hafnium titanium vanadium hydride HfTiV<sub>4</sub>H<sub>8</sub> in I-4, No. 82 by DFT-PBE => density of states N(E) averaged over approximately E<sub>F</sub> ± 0.4 eV 0.518 states/eV per atom
lead tin telluride PbSn<sub>4</sub>Te<sub>5</sub> in I4/mmm, No. 139 by optB88-vdW => ΔH<sub>f</sub> -0.34 eV atom⁻¹
indium sulfide InS, sheet, under an in-plane biaxial strain of +1% by rSCAN => directionally averaged hole effective mass (harmonic mean) 0.514 mₑ
CrZn<sub>3</sub>As<sub>2</sub>Cl<sub>2</sub> in Cmm2, No. 35 by MACE-MPA-0 (machine-learned potential) => lowest optical phonon frequency at Γ (imaginary shown as negative) 37.20 cm-1
Mg2PI in R3m by PBE+D3(BJ) => calculated E<sub>gap</sub> 1.15 eV
Nb<sub>4</sub>Sb<sub>2</sub>O in P-6m2, No. 187 by DFT-PBEsol (remark: doubtful) => density of states N(E) averaged over approximately E<sub>F</sub> ± 0.2 eV 0.306 states/eV per atom
BiSb<sub>5</sub>Te<sub>9</sub>, sheet by PBE0@PBE => calculated E<sub>gap</sub> 1.58 eV
KLaO2 in R-3m by SevenNet-0+D3(BJ) (machine-learned potential) => lowest optical phonon frequency at Γ (imaginary shown as negative) 87.39 cm-1
ordered Si<sub>0.5</sub>Sn<sub>0.5</sub> in Fm-3m, No. 225 by DFT-PBE (remark: doubtful: it includes the strain energy of another functional's geometry) => ΔH<sub>f</sub> 0.35 eV atom⁻¹
Cd<sub>5</sub>MgS<sub>5</sub>Se in P31m, No. 157 by DFT-r2SCAN => elastic stiffness coefficient c<sub>13</sub> 42.71 GPa, elastic stiffness coefficient c<sub>33</sub> 91.24 GPa, elastic stiffness coefficient c<sub>44</sub> 14.99 GPa, Poisson's ratio ν<sub>H</sub> in the Hill approximation 0.367, longitudinal sound speed in the polycrystalline material 4.253 km/s, polycrystalline transverse sound velocity 1.951 km/s
ordered FeS<sub>0.5</sub>Se<sub>0.5</sub> in P4/nmm, No. 129, (001) biaxial strain, ε<sub>∥</sub> = +3%, ε<sub>⊥</sub> = 0 by PW91 (remark: doubtful) => density of states N(E) averaged over approximately E<sub>F</sub> ± 0.2 eV 0.633 states/eV per atom
ordered Hf<sub>0.6</sub>Zr<sub>0.4</sub>O<sub>2</sub> in I4/mmm, No. 139 by DFT-r2SCAN (remark: doubtful) => directionally averaged hole effective mass (harmonic mean) 0.736 mₑ
Mg2CdZnO4 in P4mm, -0.8% uniaxial strain along [110] by r2SCAN+D4 => calculated smallest direct gap 2.738 eV
potassium cobalt fluoride KCoF<sub>3</sub> in P4/mmm, No. 123, at p = 6 GPa by DFT (LDA) => calculated E<sub>gap</sub> 0.00 eV
Ge7Si9 in Pm, +2.4% biaxial strain in the (010) plane, other dimensions held by PET-OMat-S (machine-learned potential) => strain energy per atom 13.89 meV/atom, mean in-plane stress σ<sub>∥</sub> (positive = tensile) 4.043 GPa
GaAl<sub>2</sub>BP<sub>4</sub> in Pm, No. 6 by DFT-PBE => directionally averaged hole effective mass (harmonic mean) 0.373 mₑ
Ta2CS in Amm2 by DFT-PBEsol => ΔH<sub>f</sub> -0.33 eV atom⁻¹
zinc-blende BP by DFT (LDA) => longitudinal sound speed in the polycrystalline material 11.45 km/s, polycrystalline transverse sound velocity 7.426 km/s, Debye temperature derived from elastic moduli 1080 K [observed: Debye temperature 980 K (sphalerite, approximate)]
3R-InSe by r2SCAN+D3(BJ) => calculated E<sub>gap</sub> 0.69 eV [observed: band gap 1.26 eV (γ, single crystal, 300 K, direct)]
L21 LaAg<sub>2</sub>In, (110) plane strained biaxially by +0.75% by DFT-PBE => density of states N(E) averaged over approximately E<sub>F</sub> ± 0.2 eV 0.412 states/eV per atom, average electron speed at the Fermi level 6.072 10⁵ m/s, strain energy per atom 0.695 meV/atom, mean in-plane stress σ<sub>∥</sub> (positive = tensile) 0.618 GPa
intermetallic VAl in P-6m2, No. 187, (0001) plane strained biaxially by +4.5% by DFT-PBEsol => atomic volume 15.1 Å3/atom
barium titanium oxide BaTiO<sub>3</sub> in Amm2, No. 38 by DFT-HSE06 => calculated E<sub>gap</sub> 3.87 eV [observed: BaTiO3 (P4mm): band gap 3.1 eV (powder, diffuse reflectance)]
LaScNiO4 in I4mm by DFT-PBEsol => atomic volume 11.6 Å3/atom
tin titanium rhenium telluride SnTiReTe<sub>6</sub> in Cm, No. 8 by DFT-PBE => density of states N(E) averaged over approximately E<sub>F</sub> ± 0.2 eV 0.457 states/eV per atom